When C2H6Br5SeTa [Cmc2_1] (under biaxial strain of +0.8% in the (100) plane) is calculated with r2SCAN+rVV10, the average volume per atom is 19.8 Å³/atom. In the lab, unstrained AlAgO2 (P63/mmc) shows a volume of 11.09 Å³/atom (diffraction). We ran SOGGA11 on α-AlAgO2 (-0.8% axial strain in the [1-100] direction) and found that its average volume per atom is 11.2 Å³/atom. In experiments on unstrained Fe3Si (Fm-3m), the volume is 11.34 Å³/atom (diffraction). When Fe3Si [Fm-3m] (-3% uniaxial strain along [111]) is calculated with r2SCAN meta-GGA (remark: doubtful), the average volume per atom is 10.9 Å³/atom. When SiH4 [C2/c] (at 4 GPa) is calculated with MACE-MPA-0+D3(BJ) (machine-learned potential) (remark: doubtful: it relaxed to a cell whose proportions differ from the given one's by over 8%), the average volume per atom is 9.3 Å³/atom. We ran PET-OMAD-S (machine-learned potential) on Al3Ga3As2Sb4 [P3m1] and found that its average volume per atom is 26.9 Å³/atom. In the lab, Li2O (Fm-3m) at ambient pressure shows a volume of 8.19 Å³/atom (diffraction). When anticotunnite Li2O (at 16 GPa) is calculated with DFT (PBEsol), the average volume per atom is 6.6 Å³/atom. When In2PtLu6 [P-62m] is calculated with DFT (PBEsol), the average volume per atom is 24.9 Å³/atom. When MgCdZnHgSe4 [Pmm2] is calculated with PBEsol+D3(BJ), the average volume per atom is 25.5 Å³/atom. When NpSe [Pm-3m] is calculated with HSE06 hybrid DFT, the average volume per atom is 22.9 Å³/atom. When Re7Nb2 [P-3m1] is calculated with r2SCAN meta-GGA, the average volume per atom is 15.4 Å³/atom. When V2CrCN2 [Fmmm] (under biaxial strain of +0.5% in the (001) plane) is calculated with MACE-MPA-0 (machine-learned potential), the average volume per atom is 8.6 Å³/atom. When Al7P4As3 [R3m] is calculated with MACE-MPA-0 (machine-learned potential), the average volume per atom is 21.8 Å³/atom. In the lab, AuV3 (Pm-3m) shows a volume of 15.57 Å³/atom (diffraction). When A15 AuV3 is calculated with CHGNet 0.3.0 (machine-learned potential), the average volume per atom is 14.5 Å³/atom. We ran r2SCAN meta-GGA on ZrHf2SiC4 [P3m1] (P3m1 atomic arrangement with 40% mixed pairs) and found that its average volume per atom is 14.6 Å³/atom. We ran SevenNet-l3i5 (machine-learned potential) on TlGaMn4 [Cmmm] (remark: doubtful: it relaxed to a cell whose proportions differ from the given one's by over 8%) and found that its average volume per atom is 14.0 Å³/atom. When Ca2AlNbO6 [Fm-3m] is calculated with vdW-DF2, the average volume per atom is 11.9 Å³/atom. We ran HSE06+D3 on Al4GaInSe6 [Cm] and found that its average volume per atom is 26.4 Å³/atom. When CI2Se4 [Pna2_1] (at 6 GPa) is calculated with r2SCAN+D3(BJ), the average volume per atom is 24.0 Å³/atom. When AlPtSr2 [R3m] (under biaxial strain of +1.2% in the (0001) plane) is calculated with HSE06 hybrid DFT, the average volume per atom is 34.8 Å³/atom. We ran r2SCAN meta-GGA on AuPtRh2Mg4 [R-3m] (under biaxial strain of +0.5% in the (0001) plane) and found that its average volume per atom is 15.4 Å³/atom. Measurements on MoNi3 (Pmmn) find a volume of 11.90 Å³/atom (diffraction). We ran PET-OMat-S (machine-learned potential) on MoNi3 [Pmmn] and found that its average volume per atom is 11.8 Å³/atom. When AlMn4C2As [P-6m2] (treated as non-magnetic) is calculated with HSE06 hybrid DFT, the average volume per atom is 10.4 Å³/atom. Measurements on ZrRuSi (P-62m) find a volume of 15.78 Å³/atom (diffraction). We ran r2SCAN meta-GGA on ZrRuSi [Pnma] and found that its average volume per atom is 16.1 Å³/atom. We ran r2SCAN meta-GGA on B5NAs4 [R3m] and found that its average volume per atom is 12.2 Å³/atom.